Calculated properties

Crystal	Symmetry	Case	measured	Method	Result
Cr2CN	P-6m2	-1.2% biaxial strain in the (10-10) plane	-	GGA-PBEsol	lattice constant c 10.19 Å; ρ 6.918 g/cc; average nearest-neighbor distance ⟨dNN⟩ 1.988 Å; minimum first-shell distance around Cr 1.973 Å; maximum distance from Cr to its first-shell neighbors 2.008 Å; out-of-plane strain ε⊥ for the (10-10) orientation 0.670 %
zirconium(III) chloride (ZrCl3)	No. 193	biaxially strained by -2.4% in the (10-10) plane	unstrained ZrCl3 (P63/mcm): a = 6.384, c = 6.134 Å (powder, Guinier X-ray diffraction); unstrained ZrCl3 (phase not stated): density = 3.05 g/cm³	PBE+D3(BJ)	lattice constant c 5.854 Å; ρ 3.300 g/cc; average nearest-neighbor distance ⟨dNN⟩ 2.530 Å; minimum first-shell distance around Zr 2.527 Å; maximum distance from Zr to its first-shell neighbors 2.533 Å; out-of-plane strain ε⊥ for the (10-10) orientation 1.260 %
cinnabar (mercury(II) sulfide)	-	biaxially strained by -0.75% in the (10-10) plane	unstrained HgS (cinnabar, P3121): a = 4.149, c = 9.495 Å (298 K, X-ray diffraction), density = 8.09 g/cm³	PBE+D3(BJ)	lattice constant c 9.439 Å; ρ 8.181 g/cc; average nearest-neighbor distance ⟨dNN⟩ 2.410 Å; minimum first-shell distance around S 2.409 Å; maximum distance from S to its first-shell neighbors 2.412 Å; out-of-plane strain ε⊥ for the (10-10) orientation 0.657 %
Hg2SeTe	R3m	+3% biaxial strain in the (10-10) plane	-	GGA-PBEsol	lattice constant c 22.56 Å; ρ 7.771 g/cc; average nearest-neighbor distance ⟨dNN⟩ 2.716 Å; minimum first-shell distance around Se 2.674 Å; maximum distance from Se to its first-shell neighbors 2.739 Å; out-of-plane strain ε⊥ for the (10-10) orientation -3.246 %
SnGeSb4Te8	No. 166	+1.6% axial strain in the [11-20] direction	-	rVV10	lattice constant c 82.86 Å; ρ 6.016 g/cc; average nearest-neighbor distance ⟨dNN⟩ 3.086 Å; minimum first-shell distance around Te 3.051 Å; maximum distance from Te to its first-shell neighbors 3.260 Å
A-type Y2O3	P-3m1	+1% biaxial strain in the (10-10) plane	unstrained Y2O3 (bcc, Ia-3): density = 5.03 g/cm³	GGA-PBEsol	lattice constant c 5.841 Å; ρ 5.614 g/cc; average nearest-neighbor distance ⟨dNN⟩ 2.249 Å; minimum first-shell distance around O 2.186 Å; maximum distance from O to its first-shell neighbors 2.581 Å; out-of-plane strain ε⊥ for the (10-10) orientation -1.159 %
NaInO2	R-3m	-2% uniaxial strain along [11-20]	unstrained NaInO2 (α-NaFeO2 type, R-3m): c = 16.39 Å (single crystal, X-ray diffraction)	GGA-PBEsol	lattice constant c 16.46 Å; ρ 5.715 g/cc; average nearest-neighbor distance ⟨dNN⟩ 2.251 Å; minimum first-shell distance around In 2.195 Å; maximum distance from In to its first-shell neighbors 2.222 Å; average strain perpendicular to the loading direction 0.521 %
TaNb6C7	No. 166	+2% axial strain in the [11-20] direction	-	GGA-PBE	lattice constant c 54.10 Å; ρ 8.570 g/cc; average nearest-neighbor distance ⟨dNN⟩ 2.232 Å; minimum first-shell distance around Ta 2.225 Å; maximum distance from Ta to its first-shell neighbors 2.246 Å; average strain perpendicular to the loading direction -0.483 %